Calculated properties

## MgAgInGa (No. 8)
MACE-MPA-0 (machine-learned potential) results
elastic constant C44: 13.80 GPa
Poisson's ratio (Hill average): 0.391
longitudinal speed of sound in a polycrystal: 3.158 km/s
transverse speed of sound in a polycrystal: 1.337 km/s
elastic Debye temperature: 161.1 K

## Al3GaS2Te4 (No. 1)
HSE06 hybrid DFT results
remark: doubtful: it includes the strain energy of another functional's geometry
energy of mixing from Ga2STe2 and Al2STe2 in the Imm2 structure: 1.068 meV/atom

## GaAsO3 (No. 160)
HSE06 hybrid DFT results
theoretical smallest direct gap: 5.241 eV

## VWRhNi (No. 47)
r2SCAN meta-GGA results
volume: 13.2 Å³ per atom

## Rb2Pt (No. 225)
r2SCAN meta-GGA results
volume: 40.6 Å³ per atom

## PtGe2 (No. 225), keeping the PtSn2 lattice
DFT-LDA results
remark: doubtful
mean Fermi velocity: 6.938 10⁵ m/s

## MgSb2O6 (No. 12)
DFT (PBEsol) results
energy of formation: -1.62 eV per atom
measured: MgSb2O6 (P42/mnm): formation enthalpy = -1.996 eV per atom (at 298 K, from the Gibbs energy and entropy)

## BiSbSSe2 (No. 156)
HSE06+D3(BJ) results
energy of formation: -0.36 eV per atom

## Hf2SnSiO8 (No. 35)
DFT (PBEsol) results
lowest optical phonon at the zone centre (negative if imaginary): 73.37 cm⁻¹
mean electronic relative permittivity: 4.502
long-wavelength refractive index (mean over directions): 2.122

## CdCoSnSe4 (No. 82)
r2SCAN0 results
remark: not the ground state
largest spin moment on one atom: 2.653 μB

## Ag2CdSnSe4 (I-42m), +3% biaxial strain in the (110) plane
PET-OMat-S (machine-learned potential) results
remark: without LO-TO splitting
top optical phonon: 204 cm⁻¹

## Rb2NaInF6 (I4/m)
DFT (PBEsol) results
lattice constant a: 6.136 Å
lattice constant c: 8.699 Å
density: 4.287 g/cm³
mean distance to the nearest neighbour: 2.279 Å

## La3SnO (No. 221), +0.8% isotropic strain within the (001) plane
SevenNet-0 (machine-learned potential) results
lowest optical phonon at the zone centre (negative if imaginary): 35.81 cm⁻¹

## BaS2 (No. 71), +2.4% isotropic strain within the (010) plane
r2SCAN meta-GGA results
volume: 31.5 Å³ per atom
measured: unstrained BaS2 (C2/c): volume = 29.04 Å³/atom (diffraction)

## WNi2 (No. 191)
r2SCAN+rVV10 results
volume: 11.9 Å³ per atom

## SrAuZn2Ga (No. 107)
DFT (PBEsol) results
elastic constant C33: 89.72 GPa
elastic constant C44: 26.50 GPa
Drude plasma energy (mean over directions): 5.582 eV
Drude plasma energy (in the basal plane): 5.586 eV
Drude plasma energy (along c): 5.573 eV
resistivity times mean free path, ρλ (mean over directions): 12.11 10⁻¹⁶ Ω m²

## MgSc2Pd3 (No. 123), pressurized to 2.5 GPa
DFT (PBEsol) results
lowest optical phonon at the zone centre (negative if imaginary): 88.18 cm⁻¹

## ZrTaSeTe3 (No. 156), +0.5% isotropic strain within the (0001) plane
r2SCAN+D3(BJ) results
strain normal to the (0001) plane: -0.290 %

## MgHfRhGa (F-43m)
HSE06 hybrid DFT results
elastic constant C44: 67.80 GPa
Poisson's ratio (Hill average): 0.350
longitudinal speed of sound in a polycrystal: 4.450 km/s
transverse speed of sound in a polycrystal: 2.135 km/s
elastic Debye temperature: 279.3 K

## HfZrO4 (No. 115), +3% shear, axes [001] and [110]
r2SCAN meta-GGA results
mean distance to the nearest neighbour: 2.060 Å
shortest distance from Zr to its first shell of neighbours: 2.067 Å
longest distance from Zr to its first shell of neighbours: 2.071 Å

## MgAg2SnSe4 (P-42m), -3% uniaxial strain along [001]
DFT-LDA results
density of states within about 0.2 eV of the Fermi level: 0.108 states/eV per atom

## TaVSn2 (No. 107), pressurized to 3 GPa
HSE06 hybrid DFT results
density of states within about 0.2 eV of the Fermi level: 0.644 states/eV per atom
mean Fermi velocity: 3.267 10⁵ m/s

## PbRuTeO6 (P312), -2% biaxial strain in the (0001) plane
SOGGA results
volume: 13.8 Å³ per atom

## MgIrPtZn (No. 216)
r2SCAN meta-GGA results
volume: 14.3 Å³ per atom

## Cs2KOBr (No. 123)
r2SCAN meta-GGA results
hole mass (harmonic mean over directions): 0.958 m_e

## 9R-ZnS
Stillinger-Weber (force field) results
volume: 19.7 Å³ per atom
measured: ZnS (10-layer polytype, P63mc): volume = 19.76 Å³/atom (diffraction)

## TiAgZnGa (No. 47)
PBEsol+DMFT results
largest lasting moment of a d shell in the paramagnet: 0.290 μB
largest instantaneous moment of a d shell: 1.731 μB
mass enhancement of the quasiparticles: 1.227

## Ag2CdSiS4 (Pmn21)
PET-OMAD-S+D3(BJ) (machine-learned potential) results
shear modulus (Hill average): 16.38 GPa
Young's modulus (Hill average): 45.49 GPa
Poisson's ratio (Hill average): 0.389
longitudinal speed of sound in a polycrystal: 4.314 km/s
transverse speed of sound in a polycrystal: 1.840 km/s
elastic Debye temperature: 225.2 K

## CdHgS2 (No. 122)
evGW0@r2SCAN results
theoretical band gap: 1.12 eV

## Sr4Ag3AuP2Sb2 (No. 44)
r2SCAN meta-GGA results
density of states within about 0.4 eV of the Fermi level: 0.071 states/eV per atom
highest zone-centre vibration of the computed cell: 233.3 cm⁻¹
energy of mixing from Sr2Ag2PSb and Sr2Au2PSb in the P-6m2 structure: 5.347 meV/atom

## FeGa (No. 221)
HISS results
remark: doubtful: the run may have ended in a false, metastable or unconverged electronic or spin state
net moment: 1.24 μB per atom

## NiSnO2 (P63/mmc)
DFT (PBEsol) results
remark: not the ground state; doubtful
shear modulus (Hill average): 46.22 GPa
Young's modulus (Hill average): 125.9 GPa
elastic constant C11: 212.7 GPa
elastic constant C12: 136.5 GPa
elastic constant C13: 88.38 GPa
elastic constant C33: 321.9 GPa